First-principles data

1. AlInS3 (#36): G0W0 with spin-orbit coupling theoretical band gap 3.37 eV
2. Na3Ti2O10P2F (#42): HSE theoretical band gap 5.28 eV
3. CsTlI2 (P4/mmm): r2SCAN+rVV10 theoretical band gap 2.98 eV
4. NaMg(HCO2)3 (#198): HSE theoretical band gap 7.06 eV
5. Zn4CdS5 (#156): GW (G₀W₀@r2SCAN) theoretical band gap 2.91 eV; vs measured: Zn4CdS5 (alloy, F-43m): band gap 3.25 eV (film, 190 nm, optical absorption)
6. BiSbS2I2 (#11): r2SCAN+rVV10 theoretical band gap 1.82 eV
7. CsAc2CuTeS3 (Cmcm): HSE theoretical band gap 2.50 eV
8. TcTiHg3O3F7 (#7): HSE theoretical band gap 2.25 eV
9. RePbO4I (#156): HSE theoretical band gap 2.73 eV
10. HgPb2Br6 (#162): optB86b-vdW theoretical band gap 0.94 eV
11. AcThSnI (R3m): r²SCAN theoretical band gap 0.00 eV
12. BiCaO2Br (#11): DD-r2SCANH with spin-orbit coupling theoretical band gap 4.89 eV